oxammite (C2H10N2O5) was studied in DFT-LDA, where its calculated bandgap energy equals 3.3 eV.

cubic BiRhSe (space group No. 198) (external pressure of 1.5 GPa) was studied in B3PW91, where its calculated bandgap energy equals 1.4 eV.

As measured, Sc2O3 (bixbyite, Ia-3) has a band gap of 6.3 eV. Within LC-ωPBE, hexagonal scandium sesquioxide (Sc2O3) (space group No. 194) is found to have a calculated bandgap energy of 10.2 eV.

Within rev-vdW-DF2, Sn2WMoSe8 (space group P3m1) is found to have a calculated bandgap energy of 0.0 eV.

Within DFT (PBEsol), Co8P8Te5Se3 (space group P1) is found to have a calculated bandgap energy of 0.3 eV.

Within HSE06 hybrid DFT, rhombohedral LiNaGeTeO6 (space group No. 146) ((0001) in-plane biaxial strain of +2%) is found to have a calculated bandgap energy of 4.7 eV.

Within r2SCAN+D3(BJ), monoclinic C2H6Hg (space group No. 14) (shear strain of +3.38% between the [001] and [010] directions) is found to have a calculated bandgap energy of 4.4 eV.

monoclinic WSnS2Se2 (space group No. 12) was studied in DFT-LDA, where its calculated bandgap energy equals 0.0 eV.

Cs2SnPbSe6 (space group P1) (+2% biaxial strain in the (001) plane) was studied in r2SCAN meta-GGA, where its calculated bandgap energy equals 0.7 eV.

Rb2MgGeS4 (space group I-42m) was studied in B1WC, where its calculated bandgap energy equals 4.1 eV.

Experimentally, unstrained Cu2SiS3 (Cc) has a band gap of 2.56 eV (powder). Within DD-RSH-CAM, monoclinic Cu2SiS3 (shear strain of +1.8% between the [100] and [010] directions) is found to have a calculated bandgap energy of 3.0 eV.

Within BEEF-vdW, cubic PbV (space group No. 198) is found to have a calculated bandgap energy of 0.0 eV.

Within DFT-LDA, cubic Laves phase Co2Hf is found to have a calculated bandgap energy of 0.0 eV.

C14H16Cu2N8S4 (space group P-1) (at 1.5 GPa) was studied in rVV10, where its calculated bandgap energy equals 0.3 eV.

Within BEEF-vdW, C8H12O4 (space group P-1) is found to have a calculated bandgap energy of 3.3 eV.

Within SOGGA11, rhombohedral Ga2Cu3Pt2 (space group No. 160) is found to have a calculated bandgap energy of 0.0 eV.

Within r2SCAN meta-GGA, cubic SnCuZr6 (space group No. 200) (+1% [111] uniaxial strain) is found to have a calculated bandgap energy of 0.0 eV.

In experiments on NiSr2TeO6 (C2/m), the band gap is 3.71 eV (powder, 298 K, diffuse reflectance). Within HSE06 hybrid DFT, orthorhombic NiSr2TeO6 (space group No. 71) (spiral magnetic structure, 120° turn angle) is found to have a calculated bandgap energy of 3.4 eV.

Ru2CoPt4Al (space group P4/mmm) was studied in HSE06 hybrid DFT (remark: not the ground state), where its calculated bandgap energy equals 0.0 eV.

H4PdO2I2 (space group Pmna) (at 2.5 GPa) was studied in TASK, where its calculated bandgap energy equals 0.6 eV.

Within r2SCAN meta-GGA, rhombohedral Ru3IrGe4 (space group No. 146) is found to have a calculated bandgap energy of 0.0 eV.

triclinic C10H5ClS3 (space group No. 2) was studied in HSE06+D3, where its calculated bandgap energy equals 2.1 eV.

triclinic C26H26Br2N2Se3 (space group No. 2) was studied in PBEsol+D3(BJ), where its calculated bandgap energy equals 0.9 eV.

Measurements on WO3 (P21/c) find a band gap of 2.8 eV (n-type). Within DFT (PBEsol), tetragonal tungstia (WO3) (space group No. 113) (-2.4% strain along the [001] axis, no transverse cell relaxation) is found to have a calculated bandgap energy of 1.3 eV.

orthorhombic Sc2O2Se (space group No. 71) was studied in DFT-LDA, where its calculated bandgap energy equals 2.0 eV.

When unstrained AgGaS2 (chalcopyrite, I-42d) is measured, the band gap is 2.73 eV (300 K). Within DFT (PBEsol), chalcopyrite AgGaS2 (space group I-42d) (-1.6% biaxial strain in the (100) plane) is found to have a calculated bandgap energy of 1.0 eV.

monoclinic ruthenium tetraoxide (RuO4) (space group No. 15) (+2% (001) biaxial strain, out-of-plane dimension fixed) was studied in DFT-LDA, where its calculated bandgap energy equals 2.7 eV.

Within HSE06 hybrid DFT, triclinic Os2Sb2TeS (space group No. 2) (-3.6% [010] uniaxial strain) is found to have a calculated bandgap energy of 1.3 eV.

Within HSE06 hybrid DFT, triclinic Cu2HPS4 (space group No. 1) is found to have a calculated bandgap energy of 2.4 eV.

Within HSE06 hybrid DFT, triclinic InAgMgSe2S (space group No. 1) (P1 ordering, 50% unlike pairs) is found to have a calculated bandgap energy of 1.5 eV.

Within PBEsol+SOC, cubic AlCoRuZr (space group No. 216) (constrained to the ZrRuCoGa lattice) is found to have a calculated bandgap energy of 0.0 eV.

Experimentally, CuAlS2 (chalcopyrite) has a band gap of 3.5 eV (approximate). CuAu-ordered copper aluminium disulphide was studied in DFT (PBEsol), where its calculated bandgap energy equals 1.4 eV.